Calculated properties

Zn2V3O8 (space group C2/m), Sb-on-vanadium substitution (site 1 of 2), substituted fraction x = 1/6 | hybrid DFT (HSE06) | unit cell dimension a 10.52 Å | b-axis lattice constant 5.746 Å | lattice constant c 5.042 Å | doped-site bond distance d_avg, averaged over the 6 nearest neighbours 1.973 Å | per-atom volume change ΔV/V0 3.069 %
NaSe (sodium diselenide) (space group P63/mmc) | DFT (PBEsol) | volume per atom 24.8 Å^3/atom
BaTlSb (space group P63mc), (10-10) surface, 8.4 Å film | hybrid DFT (HSE06) (remark: doubtful: it includes the strain energy of another functional's geometry) | specific surface energy 0.64 J m⁻²
Rh2In2Sn (space group P-3m1) | DFT-LDA | electronic density of states near the Fermi level (within about 0.2 eV) 0.453 states/eV per atom
Ti6CBi2 (space group I4/mmm), (101) surface plane, 4.8 Å thick film | hybrid DFT (HSE06) (remark: doubtful) | theoretical energy gap 0.37 eV
Ca2MoN3 (space group P-1) | MACE-MPA-0+D3(BJ) (machine-learned potential) (remark: without LO-TO splitting) | highest phonon wavenumber at q = 0 (without LO–TO splitting) 800 1/cm
Pt2Si3 (space group P63/mmc), (10-10) surface plane, 6.8 Å thick film | SevenNet-l3i5 (machine-learned potential) | specific surface energy 1.35 J m⁻²
AuZn4Ga (space group P4/mmm) | DFT (PBEsol) | min. optical phonon freq. at Γ (imag. as negative) 59.90 1/cm
In3PSb2 (space group Cm), (010) surface, 20.1 Å film | hybrid DFT (HSE06) | theoretical energy gap 0.81 eV
Hg4SeSTe2 (space group C2) | hybrid DFT (HSE06) (remark: doubtful: it includes the strain energy of another functional's geometry) | enthalpy of mixing ΔH_mix from the I-42d end members Hg2SeTe and Hg2STe 0.434 meV per atom
Ba2AgZn4Ge3 (space group P-4m2), neutral Ag vacancy defect, 40 atoms per supercell, pure elements as reference | r2SCAN+SOC (remark: doubtful: it includes the strain energy of another functional's geometry) | formation energy E_f 0.05 eV
VO (vanadium monoxide) (space group P4/nmm), (001) surface plane, 8.9 Å thick film | DFT (PBEsol) | electronic density of states near the Fermi level (within about 0.2 eV) 0.776 states/eV per atom | spin polarization around the Fermi energy 19.43 % | maximum spin magnetic moment on a single atom 1.032 μ_B
Hf3P (space group I-4) | MACE-MPA-0 (machine-learned potential) | volume per atom 19.0 Å^3/atom
TiSiO4 (space group P-421m), (001) surface, 11.4 Å film | DFT (r2SCAN) | ionization potential (IP) 5.25 eV
Sr3Cu4Al2 (space group C2/m), Ba substituting for Sr (15-fold site), 1 in 9 | DFT (r2SCAN) | unit cell dimension a 11.30 Å | b-axis lattice constant 4.347 Å | lattice constant c 8.687 Å | doped-site bond distance d_avg, averaged over the 15 nearest neighbours 3.588 Å | per-atom volume change ΔV/V0 1.701 %
Mo2IrNiGe2 (space group P-4m2) | DFT (PBEsol) | min. optical phonon freq. at Γ (imag. as negative) 91.35 1/cm
LaPtPdIn, (10-10) film, about 8 Å thick | rev-vdW-DF2 | WF 3.64 eV
GaB3N3P (space group P3m1) | PET-OMAD-S (machine-learned potential) (remark: without LO-TO splitting) | highest phonon wavenumber at q = 0 (without LO–TO splitting) 1048 1/cm
Ti3Cu4In (space group P4/mmm), Sn substituting for In, 1 in 4 | DFT (PBEsol) | substitution energy -0.24 eV
TiCu5 (space group F-43m), vanadium-on-Ti substitution, substituted fraction x = 1/4 | DFT (r2SCAN) (remark: doubtful) | cell spin magnetic moment 1.68 μ_B
UPdGa (space group P-62m), (10-10) surface plane, 11.7 Å thick film | DFT (PBEsol) | net magnetic moment μ 0.81 μB/atom
Sr2Bi2O2S3 (space group C2/m), (010) surface plane, 4.0 Å thick film | HISS | theoretical energy gap 4.01 eV
WAl5 (space group P6322) | DFT (r2SCAN) | electronic density of states near the Fermi level (within about 0.4 eV) 0.173 states/eV per atom
Ag3Cu7 (space group Pmmm), (110) surface, 6.1 Å film | DFT (PBEsol) (remark: doubtful) | electronic density of states near the Fermi level (within about 0.2 eV) 0.452 states/eV per atom
TiMo3 (space group Immm), (010) surface plane, 4.4 Å thick film | BEEF-vdW (remark: doubtful: it includes the strain energy of another functional's geometry) | specific surface energy 2.68 J m⁻²
CdSnO3 (cadmium metastannate) (space group Pnma), (001) surface plane, 11.0 Å thick film | DFT (r2SCAN) | ionization potential (IP) 6.84 eV
Hf2Sn2PtSe10, As-on-Se substitution (site 3 of 10) in a sheet, 10% As doping | mTASK | WF 5.68 eV
In3GaSe4 (space group R3m), neutral Ga vacancy defect, 32 atoms per supercell | r2SCAN+D3(BJ) | theoretical widest band gap in the vicinity of the Fermi level 0.304 eV | theoretical HOMO-LUMO gap 0.000 eV
MnNiF6 (space group R-3), neutral Ni vacancy defect, 32 atoms per supercell | r2SCAN+rVV10 | cell spin magnetic moment 18.07 μ_B | maximum spin magnetic moment on a single atom 2.629 μ_B
CuNi5Sb2 (space group I4/mmm) | MACE-MPA-0 (machine-learned potential) | volume per atom 13.2 Å^3/atom
epsilon-iron monosilicide | hybrid DFT (HSE06) | theoretical widest band gap in the vicinity of the Fermi level 1.470 eV | theoretical HOMO-LUMO gap 1.470 eV; vs lab value: band gap 0.06 eV (B20 cubic chiral, single crystal, electrical resistivity)
MgY2Ag (space group Fm-3m), neutral Mg-on-Ag antisite, 32-atom cell | hybrid DFT (HSE06) | electronic density of states near the Fermi level (within about 0.4 eV) 0.716 states/eV per atom